[PBE+rVV10L+U] chromium oxybromide, two-dimensional crystal: magnetic moment per atom = 1.00 μB/atom
[r2SCAN+D3(BJ)-ATM] lithium niobate [C2/c], (001) face, 19.6 Å thick film (remark: doubtful: it includes the strain energy of another functional's geometry): surface energy = 2.46 J/m^2
[GGA-PBE] ordered CdS₀.₅Se₀.₅ [P3m1], (11-20) face, 6.4 Å thick film: ionisation energy = 5.95 eV
[r²SCAN] Ca1 Mn2 Sb2 [P-3m1], biaxially strained by -2.4% in the ordered crystal's own (0001) plane: highest spin magnetic moment among all atomic sites = 4.002 μ_B [measured: unstrained Ca1 Mn2 Sb2 (trigonal CaAl2Si2-type, P-3m1): ordered moment 2.8 μB (for Mn, neutron diffraction)]
[GGA-PBEsol] Mo1 Re2 Se4 [P1]: computed widest band gap in the vicinity of the Fermi level = 0.945 eV, computed occupied-unoccupied gap = 0.945 eV
[GGA-PBEsol] Pt1 Si2 Ti1 [Pmn2₁], (010) face, 16.4 Å thick film: electronic DOS in a window of about ±0.2 eV centered on the Fermi energy = 0.509 states/eV per atom
[GGA-PBE] ordered Hf₀.₅Ti₀.₅N [P-6m2], (11-20) face, 7.6 Å thick film: surface energy = 2.55 J/m^2
[GGA-PBE] Br3 I1 Na4 O12 [R3] (remark: doubtful: it includes the strain energy of another functional's geometry): formation enthalpy = -0.64 eV atom⁻¹
[GGA-PBEsol] Cl1 O3 Rb1 [R3m], (11-20) face, 12.1 Å thick film: ionisation energy = 6.46 eV
[GGA-PBE] bismuth oxyselenide [I4/mmm]: volume = 19.5 Å³/atom [measured: volume 18.49 Å³/atom (diffraction)]
[GGA-PBE] Li2 O6 Te1 Zr1 [R3], neutral zirconium vacancy (VZr), simulation box of 40 atoms: total spin moment ms of the cell = 4 μ_B, highest spin magnetic moment among all atomic sites = 0.504 μ_B
[MS2] Bi3 Sb1 V6 [R3m] (remark: doubtful: it includes the strain energy of another functional's geometry): formation enthalpy = -0.02 eV atom⁻¹
[GGA-PBEsol] Ti2NbAl9 [C2/m], neutral Nb-on-Ti antisite, 36-atom cell, from the pure elements: defect formation enthalpy ΔHf = -0.07 eV
[GGA-PBE] Fe2P-type Pt₂Ge, (10-10) face, 11.9 Å thick film: electron work function = 5.01 eV
[GGA-PBE] titanium orthosilicate [Cmmm], vanadium replacing titanium, 1 of 4 replaced: total spin moment ms of the cell = 1 μ_B, highest spin magnetic moment among all atomic sites = 0.786 μ_B
[LDA] FeB-type TiSi [Pnma], (100) surface, 12.9 Å film: electronic DOS in a window of about ±0.2 eV centered on the Fermi energy = 0.527 states/eV per atom
[GGA-PBEsol] Br1 Cd1 S2 Sb1 [C2/m], (010) face, 3.9 Å thick film: ionisation energy = 6.27 eV
[GGA-PBEsol] ordered Mg₀.₅Zn₀.₅O [R3m], (11-20) face, 8.2 Å thick film: electron affinity χ = 3.33 eV
[SevenNet-l3i5 (machine-learned potential)] Pt2ZnHgSi4 [P-3m1]: volume = 18.6 Å³/atom
[PET-OMat-S (machine-learned potential)] Ga1 In2 N3 [P3m1], neutral interstitial gallium (Gaᵢ), 36-site supercell, all Δμ = 0 relative to the elemental phases: defect formation enthalpy ΔHf = 3.38 eV
[RPBE+D3] Sb2 Se1 Te2 [Cm], (010) face, 4.2 Å thick film: electron affinity χ = 3.08 eV
[WC] alpha-zirconium monosilicide [Pnma], (001) face, 7.9 Å thick film (remark: doubtful: it includes the strain energy of another functional's geometry): surface energy = 2.51 J/m^2
[GGA-PBEsol] Mg1 S1 Se1 Te2 Zn3 [Pm]: formation enthalpy = -0.64 eV atom⁻¹
[PET-OMat-S (machine-learned potential)] C40 molybdenum disilicide, (0001) face, 4.4 Å thick film: surface energy = 1.89 J/m^2
[GGA-PBEsol] nickel oxide [Fm-3m]: spin polarisation near the Fermi level = -20.27 %
[GGA-PBE] chalcopyrite magnesium silicon arsenide, (110) face, 6.3 Å thick film: ionisation energy = 5.05 eV
[GGA-PBE] Cl1 K1 O4, (001) thin film, thickness: approx. 7 Å: ionisation energy = 7.44 eV
[WC] Hf1 O4 W1 [Pmmm], (010) face, 17.1 Å thick film: surface energy = 1.23 J/m^2
[GGA-PBEsol] Au2 Cd1 Ge2 Na1 [Imm2], (100) face, 6.4 Å thick film: computed electronic band gap = 0.00 eV
[GGA-PBEsol] In2PAs [Cm]: volume = 26.8 Å³/atom
[vdW-DF-C09] Mn1 Rh1 S4 [P2₁/c] (remark: doubtful): electronic DOS in a window of about ±0.4 eV centered on the Fermi energy = 0.170 states/eV per atom
[GGA-PBE] Ga1 Pd2 Sb1, (100) thin film, slab thickness of about 7 Å, indexed in the ordered cell, Sb atoms nearest the surface replaced with As: electronic DOS in a window of about ±0.2 eV centered on the Fermi energy = 0.480 states/eV per atom